Relaxed structures from a DFT study of Fe on Mg's site in MgF2 (P42/mnm)

They can include metastable forms and reference structures, such as a clean host or a free molecule. Learned potentials proposed many of the starting structures, and made any amorphous part.

A periodic cell (F52FeMg25, charge -2, net moment 2 μB), relaxed in HSE06:
78
Lattice="9.2388 0 -3.0447 0 4.6194 -9.1341 4.6194 9.2388 0" pbc="T T T"
F 8.332 10.14 -10.656
Mg 11.546 11.547 -10.652
Mg 6.922 6.932 -10.647
F 10.144 8.332 -10.637
F 10.144 12.951 -10.635
F 8.258 5.608 -10.427
Mg 4.599 4.634 -9.132
Mg 9.238 4.621 -9.128
F 10.655 6.037 -9.104
F 1.495 6.106 -9.134
F 5.958 6.063 -9.109
F 3.251 7.872 -9.133
F 7.795 7.896 -9.108
Mg 9.231 9.24 -9.131
Mg 4.627 9.261 -9.134
F 6.036 10.632 -9.133
F 10.63 10.636 -9.13
F 7.854 12.448 -9.134
F 12.444 12.443 -9.109
F 5.53 3.722 -7.625
F 3.712 5.526 -7.586
F 8.333 5.542 -7.585
Mg 2.311 6.932 -7.608
Mg 6.926 6.929 -7.615
F 5.529 8.335 -7.606
F 10.144 8.334 -7.609
F 3.715 10.146 -7.599
F 8.328 10.147 -7.612
F 12.949 10.146 -7.639
Mg 11.546 11.546 -7.607
Mg 6.935 11.551 -7.605
F 0.991 3.648 -7.384
F 3.284 3.178 -6.065
F 7.798 3.27 -6.108
Mg 4.632 4.611 -6.089
Mg 9.235 4.618 -6.086
F 6.025 6.018 -6.087
F 10.639 6.014 -6.088
F 3.225 7.842 -6.089
F 7.838 7.84 -6.091
Mg 4.627 9.239 -6.092
Mg 9.231 9.246 -6.09
F 6.064 10.588 -6.071
F 10.579 10.681 -6.113
F 12.871 10.21 -4.797
Mg 2.317 2.311 -4.572
Mg 6.927 2.306 -4.573
F 5.534 3.71 -4.566
F 10.148 3.711 -4.579
F 3.719 5.524 -4.57
F 8.334 5.523 -4.571
Mg 2.312 6.929 -4.566
Mg 6.937 6.927 -4.564
Mg 11.552 6.926 -4.57
F 5.531 8.315 -4.593
F 10.151 8.331 -4.592
F 8.334 10.135 -4.553
F 0.914 3.712 -4.539
F 1.42 1.414 -3.07
F 6.067 5.963 -3.069
F 3.21 7.819 -3.073
F 7.904 7.795 -3.069
Mg 4.626 9.236 -3.051
Fe 9.238 0.002 -3.044
F 6.009 1.41 -3.045
F 3.233 3.221 -3.048
F 7.826 3.225 -3.045
Mg 4.631 4.618 -3.048
Mg 9.236 4.596 -3.044
F 10.611 5.985 -3.045
F 12.369 7.751 -3.044
Mg 9.265 9.223 -3.046
F 5.605 8.251 -1.749
F 3.719 0.906 -1.543
Mg 2.317 2.31 -1.526
F 5.531 3.718 -1.522
F 3.718 5.525 -1.54
Mg 6.941 6.926 -1.53

A periodic cell (F52FeMg25, charge -2, net moment 4 μB), relaxed in HSE06 with forces of up to 0.12 eV/Å left:
78
Lattice="9.2388 0 -3.0447 0 4.6194 -9.1341 4.6194 9.2388 0" pbc="T T T"
F 8.332 10.141 -10.658
Mg 11.548 11.55 -10.651
Mg 6.926 6.929 -10.646
F 10.147 8.338 -10.636
F 10.143 12.951 -10.636
F 8.267 5.615 -10.417
Mg 4.598 4.632 -9.132
Mg 9.241 4.624 -9.121
F 10.656 6.039 -9.101
F 1.507 6.117 -9.129
F 5.963 6.057 -9.11
F 3.25 7.871 -9.133
F 7.798 7.895 -9.107
Mg 9.231 9.243 -9.131
Mg 4.628 9.262 -9.135
F 6.043 10.627 -9.132
F 10.629 10.638 -9.13
F 7.859 12.442 -9.134
F 12.447 12.447 -9.107
F 5.53 3.723 -7.624
F 3.719 5.531 -7.586
F 8.33 5.543 -7.582
Mg 2.312 6.933 -7.604
Mg 6.924 6.931 -7.614
F 5.526 8.334 -7.606
F 10.143 8.334 -7.61
F 3.713 10.145 -7.599
F 8.328 10.149 -7.611
F 12.947 10.148 -7.64
Mg 11.544 11.548 -7.609
Mg 6.933 11.556 -7.604
F 1.001 3.656 -7.371
F 3.283 3.179 -6.063
F 7.802 3.265 -6.107
Mg 4.632 4.612 -6.087
Mg 9.237 4.616 -6.086
F 6.027 6.016 -6.086
F 10.638 6.013 -6.091
F 3.225 7.844 -6.087
F 7.837 7.841 -6.092
Mg 4.627 9.241 -6.092
Mg 9.231 9.246 -6.091
F 6.061 10.593 -6.071
F 10.579 10.679 -6.115
F 12.861 10.201 -4.809
Mg 2.319 2.309 -4.569
Mg 6.93 2.302 -4.574
F 5.535 3.709 -4.567
F 10.15 3.712 -4.579
F 3.72 5.523 -4.569
F 8.337 5.524 -4.573
Mg 2.312 6.928 -4.567
Mg 6.939 6.927 -4.564
Mg 11.551 6.924 -4.574
F 5.533 8.314 -4.596
F 10.144 8.327 -4.593
F 8.333 10.134 -4.555
F 0.916 3.708 -4.538
F 1.417 1.41 -3.071
F 6.065 5.964 -3.071
F 3.208 7.817 -3.078
F 7.9 7.801 -3.068
Mg 4.623 9.233 -3.057
F 6.004 1.416 -3.044
F 3.233 3.22 -3.048
F 7.82 3.23 -3.046
Mg 4.632 4.615 -3.047
Mg 9.235 4.595 -3.044
F 10.613 5.987 -3.045
F 12.357 7.739 -3.049
Mg 9.265 9.226 -3.046
F 5.596 8.243 -1.759
F 3.721 0.907 -1.542
Mg 2.315 2.307 -1.527
F 5.531 3.716 -1.52
F 3.716 5.52 -1.542
Mg 6.936 6.928 -1.532
Fe 0 0.002 0

A periodic cell (F52FeMg25, charge +3, net moment 3 μB), relaxed in HSE06 with forces of up to 0.15 eV/Å left:
78
Lattice="9.2388 0 -3.0447 0 4.6194 -9.1341 4.6194 9.2388 0" pbc="T T T"
F 8.393 5.47 -10.827
Mg 6.852 7.005 -10.678
F 10.177 8.293 -10.67
F 10.171 12.947 -10.67
F 8.384 10.115 -10.647
Mg 11.481 11.496 -10.573
F 6.058 5.998 -9.17
F 10.625 6.001 -9.165
F 7.867 7.779 -9.168
F 12.464 12.479 -9.155
Mg 4.638 4.614 -9.145
Mg 9.233 4.62 -9.058
F 1.251 5.859 -9.135
F 3.172 7.791 -9.139
Mg 4.585 9.245 -9.139
Mg 9.264 9.181 -9.131
F 6.019 10.637 -9.136
F 10.634 10.613 -9.067
F 7.846 12.449 -9.132
F 5.466 13.007 -7.781
F 5.54 3.72 -7.596
F 3.695 5.534 -7.637
F 8.308 5.517 -7.58
Mg 6.922 6.93 -7.638
F 5.515 8.321 -7.624
F 10.153 8.296 -7.588
F 8.353 10.089 -7.604
F 3.692 10.174 -7.63
F 12.966 10.17 -7.614
Mg 7 11.472 -7.642
Mg 11.561 11.559 -7.584
Mg 2.372 6.973 -7.55
F 3.173 3.235 -6.135
Mg 4.582 4.621 -6.106
Mg 9.242 4.586 -6.065
F 6.012 6.03 -6.089
F 10.629 5.993 -6.126
F 7.849 7.828 -6.089
F 3.232 7.864 -6.051
Mg 9.279 9.236 -6.072
Mg 4.619 9.271 -6.113
F 5.999 10.677 -6.137
F 7.862 3.18 -6.04
F 10.687 10.623 -6.043
Mg 2.3 2.298 -4.594
F 0.895 3.687 -4.563
F 5.508 3.769 -4.574
F 8.345 5.537 -4.554
F 3.707 5.561 -4.589
Mg 2.311 6.929 -4.567
Mg 11.489 6.885 -4.628
F 5.552 8.341 -4.598
F 8.32 10.138 -4.582
Mg 6.861 2.386 -4.537
F 10.169 3.684 -4.548
Mg 6.939 6.928 -4.539
F 10.166 8.323 -4.541
F 8.393 0.852 -4.396
F 3.227 3.245 -3.111
Mg 4.627 9.238 -3.119
F 1.397 1.378 -3.023
F 6.016 1.408 -3.046
F 7.843 3.219 -3.041
Mg 9.276 4.613 -3.039
Mg 4.597 4.676 -3.047
F 5.994 6.078 -3.01
F 10.689 6.066 -3.039
F 3.236 7.857 -3.013
F 7.803 7.859 -3.007
F 12.609 7.998 -3.042
Mg 9.223 9.243 -3.033
Mg 2.38 2.361 -1.605
F 3.69 0.911 -1.508
F 5.477 3.742 -1.531
F 3.684 5.564 -1.508
Mg 7.009 6.852 -1.5
F 5.469 8.386 -1.353
Fe 4.623 9.236 -0.002

A periodic cell (F52FeMg25, charge +2, net moment 2 μB), relaxed in HSE06 with forces of up to 0.21 eV/Å left:
78
Lattice="9.2388 0 -3.0447 0 4.6194 -9.1341 4.6194 9.2388 0" pbc="T T T"
F 8.398 5.47 -10.825
Mg 6.847 7.006 -10.665
F 10.175 8.285 -10.676
F 10.167 12.94 -10.674
F 8.39 10.112 -10.64
Mg 11.483 11.491 -10.57
F 6.064 5.995 -9.169
F 10.629 5.995 -9.177
F 7.866 7.778 -9.168
F 12.462 12.479 -9.161
Mg 4.647 4.613 -9.138
F 1.254 5.856 -9.135
F 3.166 7.8 -9.144
Mg 4.595 9.248 -9.138
Mg 9.272 9.17 -9.119
F 6.026 10.646 -9.142
F 10.643 10.602 -9.077
F 7.839 12.457 -9.145
Mg 9.237 4.617 -9.046
F 5.462 13.003 -7.782
F 3.695 5.538 -7.65
F 5.529 3.703 -7.603
F 8.315 5.511 -7.592
Mg 6.926 6.93 -7.607
F 5.511 8.326 -7.643
F 10.16 8.291 -7.59
F 8.369 10.101 -7.613
F 3.701 10.18 -7.633
F 12.971 10.178 -7.625
Mg 7.021 11.472 -7.64
Mg 11.548 11.551 -7.579
Mg 2.384 6.976 -7.547
F 3.169 3.256 -6.141
Mg 4.602 4.643 -6.106
Mg 9.221 4.598 -6.063
F 6.014 6.026 -6.092
F 10.632 5.986 -6.122
F 7.846 7.831 -6.086
F 3.229 7.871 -6.055
Mg 9.258 9.214 -6.072
Mg 4.64 9.259 -6.115
F 6.008 10.684 -6.143
F 7.854 3.173 -6.035
F 10.692 10.601 -6.037
Mg 2.313 2.306 -4.599
F 0.89 3.679 -4.553
F 5.492 3.757 -4.565
F 3.701 5.566 -4.587
Mg 2.311 6.928 -4.567
Mg 6.934 6.928 -4.572
Mg 11.477 6.881 -4.631
F 5.545 8.348 -4.585
F 8.332 10.155 -4.575
Mg 6.84 2.385 -4.538
F 10.16 3.678 -4.545
F 8.35 5.531 -4.535
F 10.166 8.319 -4.528
F 8.395 0.857 -4.394
F 3.218 3.256 -3.101
Mg 4.59 4.687 -3.059
Mg 4.623 9.242 -3.131
F 1.398 1.379 -3.017
F 6.023 1.4 -3.032
F 7.835 3.21 -3.035
Mg 9.266 4.609 -3.04
F 5.997 6.078 -3.01
F 10.694 6.057 -3.034
F 3.231 7.863 -3.002
F 7.798 7.861 -3.008
F 12.605 8.003 -3.041
Mg 9.214 9.245 -3.039
Mg 2.379 2.367 -1.608
F 3.694 0.917 -1.504
F 5.471 3.745 -1.538
F 3.687 5.572 -1.501
Mg 7.014 6.85 -1.512
F 5.463 8.387 -1.355
Fe 4.623 9.236 -0.002

A periodic cell (F52FeMg25, charge +3, net moment 3 μB), relaxed in DD-RSH-CAM with forces of up to 0.45 eV/Å left:
78
Lattice="9.2388 0 -3.0447 0 4.6194 -9.1341 4.6194 9.2388 0" pbc="T T T"
Fe 9.238 4.632 -12.174
F 8.404 5.472 -10.856
Mg 6.827 7.014 -10.725
F 10.179 8.303 -10.653
F 10.129 12.914 -10.696
F 8.398 10.098 -10.622
Mg 11.474 11.486 -10.564
F 5.996 5.946 -9.298
Mg 4.591 4.566 -9.168
F 10.631 6.025 -9.159
F 7.801 7.744 -9.157
F 12.472 12.504 -9.179
Mg 9.243 4.651 -9.055
F 1.237 5.843 -9.133
F 3.157 7.768 -9.141
Mg 4.578 9.24 -9.133
Mg 9.264 9.156 -9.11
F 6.036 10.613 -9.104
F 7.837 12.404 -9.11
F 10.655 10.629 -9.045
Mg 6.747 6.761 -7.778
F 5.451 13.027 -7.806
F 5.557 3.763 -7.615
F 3.715 5.535 -7.644
F 8.305 5.565 -7.585
F 5.524 8.293 -7.617
F 8.381 10.06 -7.554
F 3.694 10.15 -7.626
F 13 10.174 -7.622
Mg 7.016 11.439 -7.615
Mg 11.624 11.63 -7.609
Mg 2.379 6.974 -7.545
F 10.155 8.316 -7.543
F 3.186 3.211 -6.132
Mg 4.584 4.627 -6.107
Mg 9.267 4.614 -6.065
F 10.632 6.029 -6.117
F 6.044 6.061 -6.092
F 3.228 7.852 -6.051
F 7.896 7.856 -6.085
Mg 4.609 9.255 -6.113
Mg 9.503 9.445 -6.075
F 6.022 10.642 -6.131
F 7.89 3.254 -6.05
F 10.813 10.749 -6.047
Mg 2.295 2.297 -4.604
F 0.889 3.717 -4.576
F 5.516 3.817 -4.56
F 3.716 5.56 -4.577
F 8.338 5.572 -4.558
Mg 2.326 6.934 -4.562
Mg 11.502 6.896 -4.625
F 5.575 8.313 -4.6
F 10.16 8.343 -4.591
F 8.339 10.105 -4.635
Mg 6.905 2.485 -4.533
F 10.166 3.714 -4.54
F 8.427 0.85 -4.375
Mg 6.769 6.752 -4.407
F 6.014 1.439 -3.1
F 3.197 3.208 -3.107
F 12.631 8.025 -3.052
Mg 4.642 9.24 -3.136
Mg 9.201 9.22 -3.054
F 1.4 1.379 -3.036
F 7.839 3.258 -3.029
Mg 4.532 4.632 -3.033
Mg 9.296 4.632 -3.027
F 10.697 6.092 -3.041
F 7.757 7.787 -3.02
F 3.247 7.863 -3.008
F 5.939 6.013 -2.887
Mg 2.361 2.349 -1.601
F 3.655 0.864 -1.538
F 5.433 3.72 -1.521
F 3.656 5.536 -1.494
Mg 7.016 6.822 -1.456
F 5.461 8.404 -1.315

A periodic cell (F52FeMg25, charge +3, net moment 5 μB), relaxed in DD-RSH-CAM with forces of up to 0.27 eV/Å left:
78
Lattice="9.2388 0 -3.0447 0 4.6194 -9.1341 4.6194 9.2388 0" pbc="T T T"
F 8.379 5.497 -10.791
Mg 6.839 6.998 -10.714
F 10.176 8.309 -10.65
F 10.13 12.912 -10.692
F 8.397 10.105 -10.623
Mg 11.446 11.459 -10.54
F 5.981 5.949 -9.29
Mg 4.585 4.571 -9.166
F 10.637 6.036 -9.161
F 12.461 12.493 -9.183
Mg 9.236 4.659 -9.054
F 1.231 5.841 -9.129
F 3.15 7.765 -9.142
F 7.791 7.75 -9.144
Mg 4.588 9.24 -9.131
Mg 9.242 9.155 -9.102
F 6.026 10.627 -9.105
F 7.827 12.416 -9.108
F 10.639 10.616 -9.026
Mg 6.737 6.765 -7.777
F 5.468 13.014 -7.752
F 5.553 3.766 -7.619
F 3.706 5.542 -7.638
F 8.292 5.569 -7.588
F 5.514 8.294 -7.614
F 3.687 10.15 -7.62
F 13.001 10.175 -7.616
Mg 7.004 11.451 -7.611
Mg 11.622 11.631 -7.605
Mg 2.4 7.002 -7.52
F 10.148 8.315 -7.54
F 8.372 10.066 -7.549
F 3.194 3.209 -6.127
F 7.888 3.251 -6.054
Mg 4.587 4.625 -6.107
Mg 9.258 4.61 -6.076
F 10.622 6.019 -6.13
F 6.049 6.063 -6.091
F 7.911 7.869 -6.083
Mg 4.62 9.26 -6.104
Mg 9.498 9.446 -6.075
F 6.024 10.641 -6.126
F 10.801 10.754 -6.054
F 3.234 7.869 -6.033
Mg 2.298 2.295 -4.609
F 0.887 3.713 -4.58
F 5.524 3.813 -4.563
F 3.723 5.56 -4.577
F 8.342 5.567 -4.564
Mg 2.325 6.932 -4.562
Mg 11.484 6.87 -4.649
F 5.585 8.31 -4.597
F 10.17 8.341 -4.593
F 8.347 10.104 -4.632
Mg 6.911 2.472 -4.538
F 10.169 3.711 -4.547
F 8.411 0.874 -4.425
Mg 6.775 6.75 -4.408
F 6.029 1.422 -3.098
F 3.208 3.219 -3.125
F 12.636 8.031 -3.052
Mg 4.653 9.233 -3.133
Mg 9.201 9.215 -3.057
F 1.406 1.395 -3.037
F 7.851 3.241 -3.027
Mg 4.549 4.633 -3.036
Mg 9.287 4.633 -3.031
F 10.701 6.093 -3.042
F 7.773 7.778 -3.032
F 3.237 7.856 -3.009
F 5.955 5.998 -2.894
Mg 2.386 2.368 -1.626
F 3.654 0.868 -1.542
F 5.435 3.711 -1.52
F 3.656 5.53 -1.495
Mg 7.004 6.84 -1.463
F 5.497 8.372 -1.396
Fe 4.628 9.24 -0.008

A periodic cell (F52FeMg25, charge +1, net moment 5 μB), relaxed in DD-RSH-CAM:
78
Lattice="9.2388 0 -3.0447 0 4.6194 -9.1341 4.6194 9.2388 0" pbc="T T T"
F 8.357 5.502 -10.711
Mg 6.885 6.973 -10.656
F 10.159 8.317 -10.664
F 10.151 12.951 -10.661
F 8.36 10.119 -10.649
Mg 11.52 11.523 -10.624
F 10.639 6.013 -9.152
Fe 0.002 4.619 -9.134
Mg 4.632 4.619 -9.136
Mg 9.241 4.617 -9.069
F 1.369 5.982 -9.137
F 6.041 6.023 -9.148
F 3.197 7.818 -9.138
F 7.843 7.809 -9.147
Mg 4.61 9.245 -9.137
Mg 9.259 9.208 -9.127
F 10.649 10.634 -9.117
F 6.025 10.66 -9.136
F 7.828 12.452 -9.138
F 12.459 12.463 -9.146
F 0.886 3.734 -7.667
F 5.523 3.716 -7.61
F 3.709 5.527 -7.627
F 8.332 5.515 -7.598
Mg 6.928 6.931 -7.607
Mg 2.345 6.951 -7.586
F 5.52 8.341 -7.628
F 10.154 8.32 -7.604
F 8.357 10.118 -7.614
F 3.712 10.155 -7.622
F 12.962 10.154 -7.624
Mg 6.982 11.504 -7.617
Mg 11.545 11.551 -7.602
F 3.2 3.222 -6.108
F 7.836 3.197 -6.07
Mg 4.613 4.633 -6.097
Mg 9.234 4.611 -6.07
F 6.023 6.03 -6.091
F 10.643 6.016 -6.099
F 3.22 7.841 -6.079
F 7.84 7.827 -6.087
Mg 4.629 9.246 -6.108
Mg 9.25 9.225 -6.082
F 10.663 10.636 -6.07
F 6.027 10.66 -6.108
Mg 2.318 2.306 -4.576
Mg 6.881 2.354 -4.561
F 0.901 3.703 -4.554
F 5.506 3.739 -4.564
F 10.151 3.703 -4.556
F 3.709 5.538 -4.574
Mg 2.312 6.929 -4.567
Mg 6.934 6.926 -4.571
Mg 11.518 6.906 -4.592
F 5.53 8.343 -4.58
F 10.154 8.33 -4.551
F 8.34 10.141 -4.568
F 8.343 5.517 -4.55
F 12.976 10.123 -4.511
F 3.214 3.224 -3.062
Mg 4.604 4.65 -3.051
Mg 4.622 9.24 -3.109
F 1.404 1.395 -3.032
F 6.035 1.406 -3.04
F 7.838 3.197 -3.042
Mg 9.253 4.612 -3.041
F 6.02 6.048 -3.031
F 10.666 6.039 -3.04
F 3.224 7.845 -3.026
F 7.822 7.834 -3.03
F 12.495 7.876 -3.042
Mg 9.231 9.238 -3.043
Mg 2.343 2.334 -1.554
F 3.712 0.906 -1.517
F 5.503 3.739 -1.529
F 3.704 5.541 -1.514
Mg 6.978 6.884 -1.522
F 5.506 8.355 -1.467

A periodic cell (F52FeMg25, net moment 4 μB), relaxed in DD-RSH-CAM:
78
Lattice="9.2388 0 -3.0447 0 4.6194 -9.1341 4.6194 9.2388 0" pbc="T T T"
F 10.146 8.332 -10.652
F 8.341 10.134 -10.654
F 10.14 12.953 -10.652
F 8.31 5.549 -10.558
Mg 6.919 6.937 -10.642
Mg 11.532 11.533 -10.642
Fe 0.002 4.619 -9.134
Mg 4.616 4.621 -9.132
Mg 9.24 4.619 -9.101
F 6.008 6.036 -9.123
F 10.654 6.032 -9.13
F 1.438 6.052 -9.134
F 3.222 7.84 -9.134
F 7.822 7.846 -9.123
Mg 4.625 9.249 -9.136
Mg 9.239 9.23 -9.129
F 10.638 10.638 -9.129
F 6.029 10.659 -9.136
F 12.443 12.447 -9.13
F 7.825 12.453 -9.135
F 5.519 3.717 -7.615
F 3.715 5.525 -7.608
F 8.335 5.525 -7.592
Mg 2.329 6.945 -7.599
Mg 6.928 6.93 -7.608
F 5.524 8.341 -7.617
F 10.143 8.332 -7.609
F 3.716 10.145 -7.615
F 8.338 10.138 -7.613
F 12.957 10.145 -7.631
Mg 6.943 11.541 -7.6
Mg 11.545 11.548 -7.611
F 0.932 3.69 -7.513
F 3.233 3.204 -6.08
F 7.82 3.226 -6.098
Mg 4.623 4.62 -6.089
Mg 9.236 4.615 -6.079
F 6.028 6.025 -6.089
F 10.643 6.018 -6.094
F 3.22 7.839 -6.084
F 7.835 7.832 -6.089
Mg 4.627 9.243 -6.099
Mg 9.239 9.238 -6.089
F 6.042 10.631 -6.081
F 10.63 10.653 -6.098
F 12.931 10.168 -4.665
Mg 2.318 2.31 -4.567
Mg 6.92 2.316 -4.578
F 5.524 3.719 -4.565
F 10.147 3.712 -4.563
F 3.72 5.526 -4.569
F 8.339 5.517 -4.561
Mg 2.312 6.929 -4.567
Mg 6.935 6.928 -4.57
Mg 11.534 6.913 -4.579
F 5.527 8.332 -4.586
F 10.148 8.333 -4.571
F 8.344 10.14 -4.563
F 0.906 3.712 -4.547
F 6.041 6.011 -3.055
F 7.855 7.821 -3.055
Mg 4.623 9.239 -3.078
F 1.42 1.41 -3.048
F 6.038 1.404 -3.043
F 3.225 3.219 -3.05
F 7.834 3.198 -3.042
Mg 4.624 4.627 -3.049
Mg 9.238 4.609 -3.042
F 10.641 6.017 -3.043
F 3.209 7.825 -3.048
F 12.425 7.806 -3.044
Mg 9.247 9.236 -3.047
F 5.553 8.309 -1.62
F 3.723 0.905 -1.526
Mg 2.331 2.324 -1.536
F 5.522 3.724 -1.524
F 3.717 5.525 -1.526
Mg 6.944 6.921 -1.536

A periodic cell (F52FeMg25, charge -1, net moment 3 μB), relaxed in DD-RSH-CAM:
78
Lattice="9.2388 0 -3.0447 0 4.6194 -9.1341 4.6194 9.2388 0" pbc="T T T"
F 8.334 10.133 -10.655
Mg 11.539 11.538 -10.653
Mg 6.922 6.925 -10.636
F 10.134 8.339 -10.637
F 10.127 12.951 -10.635
F 8.25 5.598 -10.414
Fe 0.003 4.619 -9.134
Mg 4.598 4.631 -9.131
Mg 9.234 4.617 -9.123
F 10.664 6.046 -9.111
F 1.526 6.135 -9.135
F 5.966 6.062 -9.101
F 3.259 7.878 -9.135
F 7.796 7.885 -9.105
Mg 9.228 9.241 -9.129
Mg 4.633 9.264 -9.135
F 6.044 10.647 -9.137
F 10.63 10.64 -9.131
F 7.836 12.447 -9.132
F 12.425 12.433 -9.108
F 5.514 3.722 -7.621
F 3.723 5.523 -7.587
F 8.337 5.538 -7.582
Mg 2.322 6.944 -7.611
Mg 6.925 6.931 -7.611
F 5.53 8.348 -7.607
F 10.135 8.339 -7.61
F 3.725 10.137 -7.598
F 8.334 10.143 -7.611
F 12.954 10.137 -7.642
Mg 11.545 11.546 -7.61
Mg 6.931 11.553 -7.595
F 0.978 3.635 -7.37
F 3.269 3.182 -6.061
F 7.792 3.263 -6.112
Mg 4.631 4.612 -6.087
Mg 9.234 4.618 -6.087
F 6.031 6.023 -6.088
F 10.642 6.02 -6.093
F 3.221 7.838 -6.085
F 7.832 7.835 -6.09
Mg 4.629 9.239 -6.091
Mg 9.232 9.245 -6.091
F 6.071 10.594 -6.066
F 10.594 10.675 -6.117
F 12.885 10.222 -4.808
Mg 2.318 2.312 -4.568
Mg 6.932 2.304 -4.583
F 5.529 3.714 -4.567
F 10.139 3.72 -4.58
F 3.728 5.519 -4.568
F 8.333 5.51 -4.572
Mg 2.312 6.929 -4.567
Mg 6.937 6.927 -4.567
Mg 11.541 6.914 -4.567
F 5.526 8.319 -4.596
F 10.14 8.335 -4.591
F 8.348 10.135 -4.557
F 0.909 3.72 -4.536
F 1.437 1.425 -3.07
F 6.067 5.973 -3.073
F 3.199 7.811 -3.067
F 7.897 7.795 -3.077
Mg 4.629 9.24 -3.055
F 6.027 1.41 -3.046
F 3.233 3.218 -3.048
F 7.819 3.211 -3.041
Mg 4.635 4.616 -3.049
Mg 9.23 4.593 -3.044
F 10.604 5.979 -3.043
F 12.337 7.723 -3.043
Mg 9.264 9.226 -3.047
F 5.613 8.259 -1.764
F 3.736 0.906 -1.543
Mg 2.324 2.319 -1.525
F 5.529 3.724 -1.523
F 3.728 5.518 -1.542
Mg 6.941 6.932 -1.542

A periodic cell (F52FeMg25, charge -2, net moment 2 μB), relaxed in DD-RSH-CAM:
78
Lattice="9.2388 0 -3.0447 0 4.6194 -9.1341 4.6194 9.2388 0" pbc="T T T"
F 8.332 10.132 -10.656
Mg 11.537 11.537 -10.653
Mg 6.922 6.93 -10.638
F 10.136 8.34 -10.636
F 10.132 12.954 -10.637
F 8.256 5.607 -10.412
Mg 4.6 4.632 -9.131
Mg 9.238 4.622 -9.127
F 10.665 6.047 -9.105
F 1.526 6.137 -9.134
F 5.967 6.064 -9.104
F 3.257 7.876 -9.132
F 7.793 7.886 -9.103
Mg 9.227 9.241 -9.13
Mg 4.633 9.264 -9.135
F 6.043 10.647 -9.132
F 10.631 10.639 -9.128
F 7.841 12.445 -9.133
F 12.434 12.433 -9.112
F 5.52 3.726 -7.623
F 3.723 5.522 -7.586
F 8.337 5.534 -7.583
Mg 2.319 6.94 -7.608
Mg 6.926 6.93 -7.612
F 5.528 8.345 -7.605
F 10.136 8.34 -7.61
F 3.723 10.139 -7.598
F 8.333 10.143 -7.611
F 12.957 10.14 -7.642
Mg 11.545 11.546 -7.611
Mg 6.935 11.553 -7.596
F 0.991 3.645 -7.367
F 3.275 3.177 -6.059
F 7.795 3.26 -6.114
Mg 4.632 4.611 -6.087
Mg 9.233 4.618 -6.086
F 6.032 6.023 -6.088
F 10.642 6.019 -6.092
F 3.222 7.838 -6.086
F 7.831 7.835 -6.091
Mg 4.629 9.24 -6.092
Mg 9.231 9.247 -6.091
F 6.067 10.598 -6.065
F 10.587 10.681 -6.119
F 12.872 10.214 -4.812
Mg 2.318 2.312 -4.568
Mg 6.928 2.305 -4.583
F 5.53 3.715 -4.567
F 10.14 3.718 -4.58
F 3.727 5.518 -4.569
F 8.335 5.512 -4.572
Mg 2.312 6.929 -4.566
Mg 6.937 6.927 -4.566
Mg 11.544 6.917 -4.57
F 5.527 8.323 -4.595
F 10.14 8.335 -4.593
F 8.343 10.131 -4.555
F 0.906 3.718 -4.537
F 1.43 1.424 -3.066
F 3.231 3.218 -3.05
F 6.069 5.972 -3.075
F 3.199 7.81 -3.072
F 7.895 7.795 -3.075
Mg 4.626 9.236 -3.052
F 6.023 1.412 -3.045
F 7.82 3.21 -3.045
Mg 4.636 4.617 -3.048
Mg 9.23 4.593 -3.043
F 10.605 5.98 -3.046
F 12.338 7.72 -3.044
Mg 9.264 9.225 -3.047
F 5.608 8.252 -1.765
F 3.732 0.903 -1.541
Mg 2.327 2.32 -1.525
F 5.53 3.726 -1.522
F 3.726 5.517 -1.542
Mg 6.94 6.928 -1.539
Fe 0.001 0.002 0

A periodic cell (F52FeMg25, charge -2, net moment 4 μB), relaxed in DD-RSH-CAM:
78
Lattice="9.2388 0 -3.0447 0 4.6194 -9.1341 4.6194 9.2388 0" pbc="T T T"
F 8.33 10.13 -10.657
Mg 11.531 11.533 -10.654
Mg 6.922 6.927 -10.643
F 10.136 8.342 -10.63
F 10.127 12.95 -10.634
F 8.257 5.608 -10.401
Mg 4.599 4.635 -9.132
Mg 9.236 4.621 -9.117
F 10.667 6.048 -9.104
F 1.535 6.144 -9.133
F 5.968 6.065 -9.102
F 3.266 7.886 -9.131
F 7.791 7.886 -9.101
Mg 9.223 9.241 -9.13
Mg 4.634 9.27 -9.134
F 6.044 10.643 -9.132
F 10.628 10.637 -9.124
F 7.847 12.446 -9.129
F 12.429 12.433 -9.112
F 5.518 3.725 -7.621
F 3.728 5.526 -7.582
F 8.336 5.537 -7.575
Mg 2.324 6.947 -7.608
Mg 6.924 6.929 -7.612
F 5.53 8.346 -7.603
F 10.134 8.339 -7.61
F 3.721 10.137 -7.595
F 8.333 10.142 -7.607
F 12.953 10.14 -7.647
Mg 11.545 11.547 -7.612
Mg 6.934 11.555 -7.598
F 0.993 3.645 -7.354
F 3.277 3.176 -6.058
F 7.789 3.262 -6.115
Mg 4.631 4.612 -6.087
Mg 9.232 4.614 -6.085
F 6.032 6.024 -6.086
F 10.638 6.017 -6.096
F 3.225 7.84 -6.082
F 7.831 7.833 -6.092
Mg 4.631 9.244 -6.093
Mg 9.232 9.246 -6.091
F 6.074 10.595 -6.063
F 10.586 10.682 -6.121
F 12.87 10.212 -4.825
Mg 2.318 2.31 -4.566
Mg 6.929 2.303 -4.58
F 5.53 3.715 -4.571
F 10.142 3.72 -4.583
F 3.729 5.518 -4.569
F 8.333 5.511 -4.575
Mg 2.312 6.929 -4.566
Mg 6.939 6.928 -4.566
Mg 11.539 6.91 -4.57
F 5.528 8.32 -4.603
F 10.135 8.332 -4.596
F 8.345 10.132 -4.557
F 0.91 3.718 -4.532
F 1.434 1.425 -3.067
F 3.234 3.22 -3.054
F 6.072 5.972 -3.077
F 3.196 7.81 -3.074
F 7.895 7.793 -3.076
Mg 4.627 9.237 -3.061
F 6.016 1.411 -3.049
F 7.819 3.215 -3.046
Mg 4.64 4.616 -3.048
Mg 9.229 4.588 -3.044
F 10.597 5.972 -3.047
F 12.329 7.712 -3.046
Mg 9.264 9.222 -3.046
F 5.606 8.25 -1.776
F 3.737 0.907 -1.544
Mg 2.332 2.324 -1.524
F 5.532 3.728 -1.521
F 3.727 5.515 -1.548
Mg 6.941 6.931 -1.535
Fe 0.001 0.001 0
